| Compound | Symmetry | System | Functional | Result | measured |
|---|---|---|---|---|---|
| monoclinic Sr2LaCo3O7 | P2, No. 3 | - | PBE+U | lattice constant a 3.990 Å; lattice constant b 3.852 Å; lattice constant c 11.52 Å; β of the conventional cell 90.40 ° | - |
| tetragonal NbTaCSi | P4/mmm, No. 123 | - | PBE | lattice constant a 3.435 Å; lattice constant c 4.815 Å; density 9.175 g/cm³; mean distance to the nearest neighbour 2.408 Å | - |
| delta-tungsten monocarbide | - | -1.5% biaxial strain parallel to (0001) | PBEsol | lattice constant a 2.858 Å; lattice constant c 2.847 Å; density 16.15 g/cm³; mean distance to the nearest neighbour 2.179 Å; shortest distance from W to its first shell of neighbours 2.179 Å; longest distance from W to its first shell of neighbours 2.179 Å | unstrained WC (P-6m2): density 15.5 g/cm³ (ceramic, typical value); unstrained WC (hexagonal, P-6m2): a = 2.907, c = 2.837 Å |
| rhombohedral bismuth(III) telluride | R-3m, No. 166 | - | PBE+D3(BJ) | lattice constant a 4.383 Å; lattice constant c 30.14 Å; density 7.955 g/cm³; mean distance to the nearest neighbour 3.103 Å | a = 4.383 Å (rhombohedral alpha, hexagonal setting), density 7.86 g/cm³ (trigonal) |
| orthorhombic NaAuCo2O3 | P2_12_12_1, No. 19 | - | PBE+U | lattice constant a 6.088 Å; lattice constant b 6.392 Å; lattice constant c 10.17 Å | - |
| trigonal ordered Ge0.75Si0.25 | P3m1, No. 156 | - | LDA | lattice constant a 3.929 Å; lattice constant c 12.90 Å; density 4.736 g/cm³; mean distance to the nearest neighbour 2.403 Å | - |
| tetragonal RuNiAl2 | P4/mmm, No. 123 | - | PBE | lattice constant a 3.003 Å; lattice constant c 5.720 Å; density 6.878 g/cm³; mean distance to the nearest neighbour 2.560 Å; shortest distance from Ru to its first shell of neighbours 2.560 Å; longest distance from Ru to its first shell of neighbours 3.003 Å | - |
| monoclinic HfPtSe4 | P2/m, No. 10 | - | PBE+D3(BJ) | lattice constant a 5.881 Å; lattice constant b 3.740 Å; lattice constant c 6.112 Å; density 8.522 g/cm³; mean distance to the nearest neighbour 2.575 Å; β of the conventional cell 92.17 ° | - |